DFT results

Task: estimate the r2SCAN result for Mg<sub>5</sub>Tc<sub>2</sub>(001) (space group I4/mmm) (remark: on the first side of (001), nearest to Mg).
Answer: barrier to splitting gaseous H2 in r2SCAN 0.78 eV and transition-state energy for splitting H2 in r2SCAN 0.78 eV

Task: estimate the r2SCAN result for Zr<sub>4</sub>O(310) (space group Pm-3m).
Answer: surface energy 1.89 J/m2

Task: estimate the r2SCAN result for Cu<sub>3</sub>Mn(IO<sub>3</sub>)<sub>6</sub> (space group P-1).
Answer: formation energy -0.45 eV/atom

Q: What does RPA on RPBE's orbitals, for r²SCAN's lowest face give for rocksalt baria (space group Fm-3m)?
A: The surface energy by the RPA is 0.46 J/m².

Task: estimate the r2SCAN result for Al<sub>2</sub>SbP (space group I-42d).
Answer: density 3.49 g/cm³, energy above competing phases 39 meV/atom and cohesive energy 3.75 eV/atom

Q: What does r²SCAN+D4 give for NdB (space group Cmcm) (remark: 4f moments left out)?
A: The magnetic moment is 0.00 μB/atom.

Q: What does r²SCAN+rVV10 give for baddeleyite-type tantalum oxide nitride?
A: The depth of the self-trapped hole's level is 0.70 eV and the hole self-trapping energy is 0.065 eV.

Task: estimate the r2SCAN result for ScZr<sub>4</sub>N<sub>5</sub> (space group Immm).
Answer: shear modulus 165 GPa and Young's modulus 407 GPa

Task: estimate the r2SCAN result for CePtSi<sub>2</sub> (space group Cmcm).
Answer: largest atomic moment 0.87 μB, magnetisation 0.00 T, size of the spin polarisation at Fermi level 0.00 % and lead of parallel spins over the best other order -7 meV per magnetic atom
Experimentally, it has an ordered moment of 0.45 μB (CeNiGe2-type orthorhombic, powder, for Ce, 0.3 K, neutron diffraction).

Q: What does r²SCAN+D4 give for CdBi (space group C2/m)?
A: The formation energy is 0.03 eV/atom.

Task: estimate the r2SCAN result for UWC<sub>2</sub>(102) (space group Pnma).
Answer: work function 3.11 eV

Task: estimate the HSE06 result for Cu<sub>2</sub>ZnSnTe<sub>2</sub>Se<sub>2</sub> (space group C2).
Answer: calculated band gap 0.60 eV

Q: What does r²SCAN+rVV10 give for CuCd<sub>2</sub>InS<sub>4</sub> (space group I-4)?
A: The magnetic moment is 0.00 μB/atom.

Q: What does r2SCAN give for the (102) surface of CuAlSeS (space group I212121)?
A: The surface energy is 0.60 J/m2.

Task: estimate the a learned potential, on slabs that it relaxed and DFT didn't result for HfNbC (space group Pnma).
Answer: mean surface energy of the equilibrium shape, from slabs that a learned potential relaxed and DFT didn't 2.88 J/m², share of the equilibrium shape on its main form of face, from slabs that a learned potential relaxed and DFT didn't 26 %, flatness of the equilibrium shape, from slabs that a learned potential relaxed and DFT didn't 1.111, elongation of the equilibrium shape, from slabs that a learned potential relaxed and DFT didn't 1.01 and sphericity of the equilibrium shape, from slabs that a learned potential relaxed and DFT didn't 0.96

Q: What does r²SCAN+rVV10 give for La<sub>2</sub>ScSi<sub>2</sub>(111) (space group P4/mbm)?
A: The work function is 3.52 eV.

Q: What does r2SCAN give for stannite Cu2ZnSiS4 (space group I-42m)?
A: The density is 4.05 g/cm³, the energy above competing phases is -13 meV/atom and the cohesive energy is 3.88 eV/atom.
When Cu2ZnSiS4 (orthorhombic, Pmn21) is measured, the density is 3.964 g/cm³ (calculated from X-ray cell).

Task: estimate the G₀W₀@r²SCAN (with r²SCAN's spin-orbit coupling added) result for Cs<sub>2</sub>Ag<sub>2</sub>TiTe<sub>4</sub> (space group C222).
Answer: calculated least direct gap by G0W0 with spin-orbit coupling 2.25 eV and calculated excess of the least direct gap over the band gap by G0W0 with spin-orbit coupling 0.27 eV

Q: What does HSE06 give for KLiBi<sub>2</sub>S<sub>4</sub> (space group R-3m)?
A: The calculated least direct gap is 2.14 eV.

Q: What does r2SCAN give for Lu<sub>2</sub>GeO<sub>5</sub> (space group C2/c)?
A: The density is 7.73 g/cm³ and the cohesive energy is 6.48 eV/atom.

Q: What does PBEsol give for Ta2GaC MAX phase (space group P63/mmc)?
A: The bulk modulus is 211 GPa.

Q: What does r2SCAN give for MgRhO3 (space group P21/m)?
A: The shear modulus is 41 GPa and the Young's modulus is 116 GPa.

Task: estimate the r2SCAN result for Cu<sub>2</sub>BeGeTe<sub>4</sub> (space group I-42m).
Answer: formation energy -0.19 eV/atom

Task: estimate the r2SCAN result for Na<sub>3</sub>Ge<sub>3</sub>Mo<sub>2</sub>O<sub>12</sub> (space group Ia-3d).
Answer: largest atomic moment 0.84 μB, magnetisation 0.15 T, size of the spin polarisation at Fermi level 100 % and lead of parallel spins over the best other order 5 meV per magnetic atom

Q: What does r2SCAN give for Nb<sub>4</sub>ON<sub>3</sub> (space group I4/mmm)?
A: The magnetic moment is 0.00 μB/atom.

Q: What does r2SCAN give for Hf5Si4 (space group P41212)?
A: The formation energy is -0.84 eV/atom.

Task: estimate the r²SCAN+rVV10 result for CaZn<sub>2</sub>P<sub>2</sub>(10-11) (space group P-3m1).
Answer: ionization potential 4.03 eV
Experiment gives CaZn2P2 (P-3m1) an ionisation energy of 5 eV (powder, photoelectron yield spectroscopy).

Q: What does HSE06 give for wurtz-stannite Li<sub>2</sub>CdGeO<sub>4</sub>?
A: The calculated least direct gap is 4.35 eV.

Q: What does r2SCAN give for V<sub>12</sub>Ni (space group R-3m)?
A: The bulk modulus is 162 GPa.

Task: estimate the HSE06 result for stannite-type Cu<sub>2</sub>CdGeTe<sub>4</sub>.
Answer: calculated least direct gap 0.75 eV, density 5.91 g/cm³ and energy above competing phases -5 meV/atom
Measurements on it find a density of 6.12 g/cm³ (stannite, 300 K, X-ray).

Task: estimate the r2SCAN result for Ca<sub>6</sub>Pd<sub>5</sub> (space group C2/m).
Answer: formation energy -0.62 eV/atom

Task: estimate the r²SCAN+rVV10 result for double perovskite strontium aluminum niobate(110).
Answer: semilocal ionisation energy 6.88 eV and semilocal electron affinity 3.38 eV